Q: What does r2SCAN give for HfPd8Al2 [Immm]?
A: The density of electronic states g(E) within roughly 0.4 eV on either side of the Fermi level is 0.319 states/eV per atom.

Q: What does r2SCAN give for Ca<sub>2</sub>Ni<sub>3</sub>GaSi<sub>4</sub> [C222]?
A: The density of electronic states g(E) within roughly 0.4 eV on either side of the Fermi level is 0.383 states/eV per atom.

Task: estimate the PBEsol+DMFT result for a neutral iron-on-indium antisite in Fe<sub>3</sub>In [P6<sub>3</sub>/mmc] (periodic cell with 24 atoms).
Answer: largest local d moment surviving at long times in the paramagnet 2.255 μB and maximum instantaneous local moment of a d shell 2.634 μB

Task: estimate the SevenNet-0 (machine-learned potential) result for PbGe<sub>2</sub>Si<sub>5</sub> [Fmm2].
Answer: mean atomic volume 23.5 Å³/atom

Q: What does r2SCAN give for ScPd<sub>2</sub>Pb [Fm-3m]?
A: The cell parameter a is 6.648 Å.
When it is measured, a = 6.63 Å (powder X-ray diffraction).

Task: estimate the mTASK result for a sheet of Al3B5N5P3 [Cm] (2 layers) (remark: doubtful).
Answer: ionisation energy 4.51 eV

Q: What does HSE06 give for Sn<sub>2</sub>O<sub>3</sub> [R-3]?
A: The calculated energy band gap is 3.21 eV.

Task: estimate the r2SCAN result for a film with its surfaces parallel to the (100) planes of WCo<sub>3</sub> (t<sub>film</sub> ≈ 8 Å, surface ∥ parent {0001}_hex, Cu replacing the outermost Co).
Answer: density of electronic states g(E) within roughly 0.2 eV on either side of the Fermi level 0.775 states/eV per atom

Q: What does PBEsol give for Fe2Co2Al [R-3m]?
A: The E<sub>f</sub> is -0.24 eV atom⁻¹.

Q: What does PBEsol give for Ga<sub>2</sub>Ge<sub>2</sub>O<sub>7</sub> [P2<sub>1</sub>/c]?
A: The E<sub>f</sub> is -1.76 eV atom⁻¹.

Q: What does PBEsol give for a CuAlSTe(010) slab [Cc] (d<sub>slab</sub> = 11.9 Å)?
A: The surface energy γ is 0.41 J m⁻².

Q: What does HSE12+SOC give for ZrAl<sub>8</sub>B<sub>18</sub> [C2/m] (near configuration) (remark: doubtful: it includes the strain energy of another functional's geometry)?
A: The defect pairing energy (negative when pairing is favourable) is -0.157 eV.

Q: What does r2SCAN give for a rock-salt InAs(110) slab (d<sub>slab</sub> = 8.0 Å)?
A: The surface energy γ is 0.55 J m⁻².
When InAs (F-43m) is measured, the surface energy is 0.43 J/m² (single crystal, (110) face, indentation).

Task: estimate the r2SCAN result for a SrLaCoH<sub>6</sub>(110) slab [F-43m] (d<sub>slab</sub> = 10.3 Å).
Answer: magnetic moment 0.22 μ_B/atom

Task: estimate the mBEEF result for the (010) surface of SrPt2As2 [P21/c] (8.9 Å film) (remark: doubtful: it includes the strain energy of another functional's geometry).
Answer: surface energy γ 0.65 J m⁻²

Task: estimate the r2SCAN result for an indium-for-silicon substitution in Hf<sub>3</sub>Si<sub>2</sub> [P4/mbm] (1/12 substitution).
Answer: cell parameter a 7.074 Å, lattice constant c 3.646 Å, average bond length at the dopant site (9 nearest neighbors) 2.838 Å and change in average atomic volume 1.739 %

Q: What does HSE06 give for In<sub>4</sub>GaAsSb<sub>4</sub> [R3m] (remark: doubtful: it includes the strain energy of another functional's geometry)?
A: The E<sub>f</sub> is -0.23 eV atom⁻¹.

Q: What does HISS+SOC give for a CsO<sub>3</sub>Br(11-20) slab [R3m] (d<sub>slab</sub> = 16.1 Å)?
A: The calculated minimum direct band gap is 6.695 eV.

Q: What does r2SCAN+SOC give for a BaMgPdAl(11-20) slab [R3m] (d<sub>slab</sub> = 11.2 Å)?
A: The vacuum work function is 2.98 eV.

Q: What does SG4 give for Zr2InAl [Pmmm]?
A: The mean atomic volume is 20.1 Å³/atom.

Q: What does vdW-DF2 give for a rhenium-for-vanadium substitution in D022 VAl<sub>3</sub> (1/9 substitution)?
A: The substitution energy E<sub>sub</sub> is 0.43 eV.

Task: estimate the PBEsol result for a neutral sulfur-on-tellurium antisite (site 2 of 2) in Ge<sub>7</sub>S<sub>2</sub>Se<sub>3</sub>Te<sub>2</sub> [Cm] (42-atom cell, μ<sub>i</sub> = μ<sub>i</sub>(pure element)).
Answer: defect formation energy -0.28 eV

Q: What does r2SCAN+SOC give for Y<sub>5</sub>IrZn<sub>4</sub> [P4/mmm] (remark: doubtful: it includes the strain energy of another functional's geometry)?
A: The E<sub>f</sub> is -0.51 eV atom⁻¹.

Task: estimate the r2SCAN result for Zr<sub>3</sub>S [Cmcm].
Answer: E<sub>f</sub> -0.93 eV atom⁻¹